First-principles data

Within a learned potential, at 300 K with vibrations, on a structure that the potential relaxed and DFT didn't, MnMo$_{2}$O$_{7}$ [R$\bar{3}$, rhombohedral] is found to have a volume at 300 K from a machine-learned potential including vibrational effects of 19.52 Å³ per atom.
Within r²SCAN+rVV10, TiFe$_{2}$BeP [P4/nmm, tetragonal] (spin-paired calculation) is found to have a D$_{calc}$ of 5.94 g/cm³, a cohesive energy of 4.86 eV per atom and a density of states at the Fermi energy of 0.841 per eV per atom.
Cs$_{3}$AgSn$_{4}$ [Imm2, orthorhombic] was studied in hybrid DFT (HSE06), where its computed E$_{g}$ equals 1.0 eV.
cubic PbHfO$_{3}$ [Pm$\bar{3}$m, cubic] was studied in DFT (r2SCAN), where its cell volume per atom equals 14 Å³ per atom. As measured, PbHfO3 (Pbam) has a volume of 14.10 Å³/atom (100 K, diffraction).
Ca$_{2}$CuO$_{3}$ [Cmcm, orthorhombic] was studied in DFT (r2SCAN), where its D$_{calc}$ equals 4.07 g/cm³, its decomposition energy (negative if stable) equals 46 meV atom⁻¹ and its cohesive energy equals 5.14 eV per atom. When Ca2CuO3 (Immm) is measured, the density is 4.21 g/cm³ (single crystal, X-ray density).
Within r²SCAN+U+rVV10, Li$_{2}$Si$_{2}$O$_{5}$ [Ccc2, orthorhombic] is found to have an E$_{form}$ of -2.9 eV per atom. Experimentally, Li2Si2O5 (Ccc2) has a formation enthalpy of -2560 kJ/mol (powder, 298.15 K, hydrofluoric acid solution calorimetry).
Within DFT (r2SCAN), Na$_{2}$ZrO$_{3}$ [C2/m, monoclinic] is found to have a magnetization M of 0.0 μB per atom.
YbPt [P6$_{3}$/mmc, hexagonal] was studied in DFT-PBE, where its magnetization M equals 0.0 μB per atom.